Calculated properties

compound; symmetry; case; experiment; theory; remark; ionization energy [eV]
scandium indium nitride Sc2InN3; Pmmn, orthorhombic; (010) surface plane, t_film = 6.8 Å; -; HSE; -; 4.4
LaRhAsF(101) surface; P4/nmm, tetragonal; t_film = 7.3 Å; -; HSE; -; 3.2
rock-salt lead polonide(110) surface; -; t_film = 9.3 Å; -; r2SCAN+rVV10; -; 4.7
LiCN4H2O; -; point defect Si_C in a sheet, substituted fraction x = 1/4; -; HSE; doubtful; 5.8
GeSi5(010) surface; P21/m, monoclinic; H-terminated 3.9 Å slab; -; DFT-LDA; -; 5.2
ordered PbS0.5Te0.5(11-20) surface; R3m, rhombohedral; t_film = 8.5 Å; -; MS0; -; 4.8
BYNO(110) surface; Fm-3m, cubic; t_film = 8.9 Å; -; AM05; -; 5.0
ordered GeS0.5Se0.5; P21/c, monoclinic; ultrathin sheet, 1-layer-thick film; GeS0.5Se0.5 (alloy, Pnma): ionisation energy = 5.6 eV (XPS); rev-vdW-DF2; -; 4.9